DFT results

ZrRuSi₂ (space group R3̄m) by SG4 -> density of states within about 0.2 eV of the Fermi energy 0.412 states/eV per atom, mean Fermi velocity ⟨vF⟩ 4.405 10⁵ m/s, directionally averaged bare plasma frequency 4.256 eV, ωp (basal plane) 4.473 eV, c-axis Drude plasma frequency 3.786 eV, ρ × λ (directional average) 14.89 10⁻¹⁶ Ω m²
LaYAuZn (space group F4̄3m) by MS2 -> density of states within about 0.2 eV of the Fermi energy 0.766 states/eV per atom, mean Fermi velocity ⟨vF⟩ 4.227 10⁵ m/s
Mo₆B₃C (space group Amm2) by DFT (LDA) -> density of states within about 0.2 eV of the Fermi energy 0.491 states/eV per atom
Ge₄Si₃C (space group Pm), (100)-plane biaxial strain: -3.6% by hybrid DFT (HSE06) -> density of states within about 0.2 eV of the Fermi energy 0.092 states/eV per atom, E_strained − E_unstrained 35.23 meV per atom, ⟨σ∥⟩ (tension positive) -8.836 GPa
In₃As₂ (space group R3̄m) by hybrid DFT (HSE06) -> density of states within about 0.2 eV of the Fermi energy 0.230 states/eV per atom
NbMoAg₂Al₄ (space group P4̄m2), at the lattice parameters of NbMoCu₂Al₄ by DFT (r2SCAN) -> density of states within about 0.2 eV of the Fermi energy 0.585 states/eV per atom
Nb₂PtPd (space group I4/mmm), at the lattice parameters of Nb₂PtNi by hybrid DFT (HSE06) -> density of states within about 0.2 eV of the Fermi energy 0.509 states/eV per atom, mean Fermi velocity ⟨vF⟩ 6.738 10⁵ m/s
Mg₂Pd₂Al (space group Immm), +1.5% axial strain in the [001] direction by DFT (LDA) -> density of states within about 0.2 eV of the Fermi energy 0.380 states/eV per atom, E_strained − E_unstrained 0.946 meV per atom, σ (uniaxial, tension positive) 1.311 GPa
Hf₂GaO (space group R3m), at the lattice parameters of Ti₂GaO by HISS -> density of states within about 0.2 eV of the Fermi energy 0.406 states/eV per atom, mean Fermi velocity ⟨vF⟩ 4.158 10⁵ m/s
Zr4MgSiC2 (space group P-6m2) by hybrid DFT (HSE06) -> density of states within about 0.2 eV of the Fermi energy 0.361 states/eV per atom
AgTaWMo (space group Pmmm) by DFT (r2SCAN) -> density of states within about 0.2 eV of the Fermi energy 0.744 states/eV per atom, mean Fermi velocity ⟨vF⟩ 4.193 10⁵ m/s, directionally averaged bare plasma frequency 4.977 eV, ρ × λ (directional average) 9.518 10⁻¹⁶ Ω m²
Mn2AlB2 MAB phase (space group Cmmm) by r2SCAN+rVV10 -> density of states within about 0.2 eV of the Fermi energy 0.317 states/eV per atom, spin polarisation near the Fermi level 65.32 %, maximum atom-resolved spin moment 0.536 μB [measured: ordered moment 0.71 μB (for Mn, 1.6 K, neutron powder diffraction)]
CdCo3Al2 (space group P4/mmm) by SCAN+rVV10 -> density of states within about 0.2 eV of the Fermi energy 0.369 states/eV per atom
AuAg₂Zn (space group P4/mmm) by DFT-PBEsol -> density of states within about 0.2 eV of the Fermi energy 0.286 states/eV per atom, mean Fermi velocity ⟨vF⟩ 11.18 10⁵ m/s, polycrystalline shear modulus in the Voigt-Reuss-Hill approximation 32.38 GPa, VRH Young's modulus 89.69 GPa, C11 152.5 GPa, C12 125.1 GPa
Ga₄N₃As (space group P3m1), +1.5% axial strain in the [11̄00] direction by DFT (LDA) -> density of states within about 0.2 eV of the Fermi energy 0.100 states/eV per atom
Y2Ir2Zn (space group Immm) by HSE03 -> density of states within about 0.2 eV of the Fermi energy 0.429 states/eV per atom